Calculated properties

| Crystal | Space group | Case | expt. | Functional | Remark | Result |
|---|---|---|---|---|---|---|
| trigonal In2GaP2As | No. 156 | on the lattice of In2GaP2Sb | - | r²SCAN | - | VRH shear modulus G 35.14 GPa; Hill-averaged Young's modulus 85.11 GPa; elastic constant C11 102.0 GPa; elastic constant C12 26.75 GPa; elastic constant C13 19.53 GPa |
| orthorhombic FeCoNi | No. 38 | +3% biaxial strain in the (001) plane | - | MACE-MPA-0 (machine-learned potential) | - | strain energy 18.21 meV/atom; average in-plane stress (σxx + σyy)/2 (tensile > 0) 8.013 GPa |
| rhombohedral HfSiC2 | No. 160 | - | - | AM05 | - | mean atomic volume 12.9 A^3/atom |
| trigonal KAlGeO4 | No. 159 | - | - | r²SCAN | - | formation energy -2.51 eV/atom |
| hexagonal Y2O2S | No. 164 | +2% biaxial strain in the (11-20) plane | unstrained Y2O2S (P-3m1): band gap = 4.6 eV | GGA-PBE | - | calculated band gap Eg 2.80 eV |
| hexagonal Ti6InPb | No. 187 | -1% biaxial strain in the (11-20) plane | - | PET-OMAD-S (machine-learned potential) | - | mean atomic volume 17.7 A^3/atom |
| hexagonal ScZn2S3F | No. 187 | - | - | PET-MAD-S 1.6 (machine-learned potential) | - | wavenumber of the lowest-lying optical phonon at the Brillouin zone centre (negative if imaginary) 59.32 1/cm |
| orthorhombic PbAl2ZrO6 | No. 44 | - | - | GGA-PBE | - | me* 1.12 m_0 |
| tetragonal Fe2CoPd2 | No. 107 | - | - | GGA-PBEsol | doubtful | near-Fermi-level density of states (DOS, window half-width ≈ 0.2 eV) 0.700 states/eV per atom; DOS spin polarization near EF -53.78 % |
| MoSe2 | - | sheet, on the lattice of MoS2 | - | HSE06@PBE | - | ionization potential 5.26 eV |
| trigonal NbSi3C4 | No. 156 | - | - | GGA-PBEsol | - | near-Fermi-level density of states (DOS, window half-width ≈ 0.4 eV) 0.170 states/eV per atom |
| Li3BiTe3 | R3c | - | - | PET-MAD-S 1.6+D3(BJ) (machine-learned potential) | - | VRH shear modulus G 10.42 GPa; Hill-averaged Young's modulus 26.71 GPa; elastic constant C11 39.01 GPa; elastic constant C12 16.07 GPa; elastic constant C13 11.27 GPa; elastic constant C33 30.54 GPa |
| orthorhombic Ni2InSb | No. 31 | - | - | DFT-LDA | - | near-Fermi-level density of states (DOS, window half-width ≈ 0.2 eV) 0.358 states/eV per atom |
| hexagonal MoSSe | No. 187 | -1% uniaxial strain along [11-20] | - | DFT-LDA | doubtful | me* 0.51 m_0 |
| CuAu-I ordered InGaAs2 | - | +1.5% uniaxial strain along [110] | - | AM05 | without LO-TO splitting | highest Γ-point phonon frequency 234 1/cm |
| Pb5SiC2 | P3m1 | +0.75% biaxial strain in the (0001) plane | - | SevenNet-0 (machine-learned potential) | - | strain energy 0.713 meV/atom; average in-plane stress (σxx + σyy)/2 (tensile > 0) 0.620 GPa |
| orthorhombic Be3CuO4 | No. 38 | - | - | SevenNet-0 (machine-learned potential) | - | formation energy -2.10 eV/atom |
| cubic NiAs | No. 216 | - | NiAs (P63/mmc): volume = 14.07 Å³/atom (diffraction) | r²SCAN | - | mean atomic volume 18.0 A^3/atom |
| tetragonal TiNbCN | No. 123 | - | - | rev-vdW-DF2 | - | formation energy -1.27 eV/atom |
| monoclinic Ti6GaAl5 | No. 12 | - | - | GGA-PBE | doubtful: it includes the strain energy of another functional's geometry | formation energy -0.41 eV/atom |
| tetragonal LaFeSi | No. 129 | - | - | MACE-MPA-0 (machine-learned potential) | - | mean atomic volume 19.5 A^3/atom |
| TiAlO3 | R3c | - | - | MACE-MPA-0 (machine-learned potential) | without LO-TO splitting | highest Γ-point phonon frequency 678 1/cm |
| WMoSe2Te2 | P3m1 | - | - | PBE+D3(BJ) | - | me* 0.46 m_0 |
| Ge4S2SeTe | Pm | - | - | rev-vdW-DF2 | doubtful | me* 0.50 m_0 |